Calculated properties

1. MgPdBr6 in C2: r²SCAN+rVV10 volume 27.6 Å³ per atom
2. La2Au2In in P4/mbm: GGA-PBE volume 27.1 Å³ per atom
3. LaO(OH) in P63mc: r²SCAN+rVV10 volume 12.3 Å³ per atom
4. LiBaSF in Cmcm, No. 63: HSE volume 19.5 Å³ per atom
5. L12 CoPt₃: GGA-PBE volume 14.7 Å³ per atom [experiment: volume 14.06 Å³/atom (diffraction)]
6. rhombohedral perovskite KNbO₃: r²SCAN+rVV10 volume 12.9 Å³ per atom [experiment: KNbO3 (P4mm): volume 12.98 Å³/atom (diffraction)]
7. LaIr₂B₂ in Fddd, No. 70: r²SCAN volume 15.3 Å³ per atom
8. Ba₆EuS₇ in R3̄, No. 148: GGA-PBE volume 32.1 Å³ per atom